Simulation summary

BaMg2RhH8 [R-3m] by r²SCAN+rVV10 -> formation energy per atom -0.43 eV per atom
F1 La1 O2 Pd1 [No. 62] by DFT (r2SCAN) -> total magnetic moment per atom 0.00 μB/atom
Y2RuCl2 [R-3m] by r²SCAN+rVV10 -> volumetric mass density 4.90 g/cm^3, energy relative to competing phases 169 meV/atom, cohesive energy 5.06 eV per atom, DOS at E$_{F}$ 0.47 per eV per atom
BN [R3m] by hybrid DFT (HSE06) -> high-frequency relative permittivity 3.16, wavenumber of the lowest optical phonon at the Γ point 804 cm-1, highest zone-centre vibrational frequency including the LO shift 1637 cm-1; vs measured: BN (phase not stated): electronic permittivity 4.5 (optical dielectric constant)
MgCd3O4 [Pmn21] by hybrid DFT (HSE06) -> computed E$_{g}$^dir 1.94 eV, volumetric mass density 5.87 g/cm^3, energy relative to competing phases 37 meV/atom
Y$_{2}$(SO$_{4}$)$_{3}$ [Pbcn] by DFT (r2SCAN) (remark: without LO-TO splitting) -> top zone-centre optical mode 1274 cm-1
NaWSbO$_{6}$ [R3] by hybrid DFT (HSE06) -> computed E$_{g}$^dir 4.16 eV
GaGe$_{3}$Te [R-3m] by r²SCAN+D4 -> formation energy per atom -0.16 eV per atom
Ba$_{2}$ZrSeS$_{3}$ [Immm] by r²SCAN+rVV10 -> formation energy per atom -2.15 eV per atom
Li2NiCoO4 [P2/m] by r²SCAN+U, harmonic -> lowest ω$_{opt}$(Γ) (r2SCAN+U, < 0 if imaginary) 210 cm-1, highest zone-centre mode frequency from r²SCAN+U, neglecting LO–TO splitting 607 cm-1, minimum phonon frequency over cell-doubling q-points calculated with r2SCAN+U (negative values indicate imaginary modes) -112 cm-1, imaginary soft-mode frequency from r2SCAN with a Hubbard U correction (most negative value, 0 if none) -112 cm-1, maximum phonon frequency ω$_{max}$ calculated with r²SCAN+U 659 cm-1
Ba1 Te2 Y1 [No. 194], wavelength: 633, thickness: 200 by PBEsol, for the best-conducting or the mean polarisation -> energy of the lowest-lying plasmon mode for the most conducting or the mean polarization 10.78 eV
Pd$_{2}$Cd$_{2}$In [P4/mbm] by PBEsol, Reuss's bound at 300 K -> Reuss-averaged bulk modulus at room temperature (PBEsol) 100 GPa
N1 Sc2 Tl1 [No. 194] by DFT (r2SCAN) -> phonon-limited resistivity at room temperature along the most conductive direction (r2SCAN) 15.64 micro-ohm cm
Hg$_{2}$Mo$_{2}$O$_{7}$ [P-1] by r²SCAN with independent particles and HSE06's gap, where absorption reaches 1 per μm (remark: 0.32 eV above the gap) -> absorption onset (α = 1 μm⁻¹) 3.00 eV
CuScS$_{2}$ [P3m1] by hybrid DFT (HSE06) -> computed E$_{g}$ 2.00 eV; vs measured: band gap 2.05 eV (powder, diffuse reflection spectroscopy)
BaSmNi$_{2}$O$_{6}$ [P4/mmm] by DFT (r2SCAN) (remark: 4f moments left out) -> max. atomic moment 0.73 Bohr magnetons, net magnetization 0.10 T, absolute value of the spin polarization at E$_{F}$ 89 %, lowest energy among non-FM spin configurations, referenced to FM 34 meV per magnetic atom